Simulation summary

| formula | space group | system | theory | remark | result | observed |
|---|---|---|---|---|---|---|
| CrPd2O6 | C2/m | FM | r2SCAN+rVV10 | - | max. atomic spin moment m_s 2.222 μB | - |
| Ba2MnO3 | P-3m1 | at 4 GPa | PBEsol | - | max. atomic spin moment m_s 4.306 μB | - |
| MoSn2O6 | P4_2/mnm | - | HLE17 | - | max. atomic spin moment m_s 1.803 μB; median of the energy distribution of optical transitions 6.415 eV | - |
| manganese hexafluorotitanate | R-3 | - | PBEsol+SOC | - | max. atomic spin moment m_s 4.502 μB; largest absolute orbital contribution to an atom's magnetic moment 0.001 μB | - |
| CuZn2P2O8 | P-1 | -1.2% biaxial strain in the (100) plane | HSE06 | - | max. atomic spin moment m_s 0.757 μB; E(ε) − E(0) 1.885 meV atom⁻¹; average of the two in-plane principal stresses (tension taken as positive) -1.897 GPa | - |
| MgV2O4 | I41/amd | at 10 GPa | N12 | - | max. atomic spin moment m_s 1.478 μB | MgV2O4 (I41/amd) at ambient pressure: ordered moment 0.7 μB (for V, neutron diffraction) |
| double perovskite Ba2LuRuO6 | - | R-3 symmetry prior to optimization | SOGGA | not the ground state | max. atomic spin moment m_s 1.835 μB; energy relative to the Fm-3m phase 0.00 meV atom⁻¹ | ordered moment 2.43 μB (powder, for Ru, 5 K, elastic neutron scattering) |
| Cr2AuSe4 | Fd-3m | spins tetrahedral | r2SCAN | - | max. atomic spin moment m_s 2.812 μB; energy relative to the ferromagnetically initialized state 96.79 meV per Cr atom | - |
| iron(III) iodide | R-3 | - | r2SCAN | - | max. atomic spin moment m_s 3.770 μB | - |
| HfTi2VO8 | C222 | +1.6% biaxial strain in the (100) plane, other dimensions held | HSE06 | - | max. atomic spin moment m_s 0.962 μB | - |
| C14H10Br4FeS9 | P-1 | pressure: 4 GPa | vdW-DF-cx | - | max. atomic spin moment m_s 3.589 μB | - |
| Y2FeAu | P4/mmm | +0.75% biaxial strain in the (001) plane | r2SCAN | doubtful | max. atomic spin moment m_s 2.698 μB; m_L (most magnetic element) 0.036 μB; E(ε) − E(0) 1.161 meV atom⁻¹; average of the two in-plane principal stresses (tension taken as positive) 1.043 GPa | - |
| C6H18Cr2N12 | R-3 | at 4 GPa | r2SCAN+rVV10 | - | max. atomic spin moment m_s 2.664 μB | - |
| BaTi2AlO6 | Cm | - | r2SCAN | - | max. atomic spin moment m_s 0.763 μB | - |
| RaMoF6 | R-3m | - | PBEsol | - | max. atomic spin moment m_s 1.673 μB | - |
| EuHgSnSe4 | Ama2 | - | PBE+U | - | max. atomic spin moment m_s 6.740 μB | - |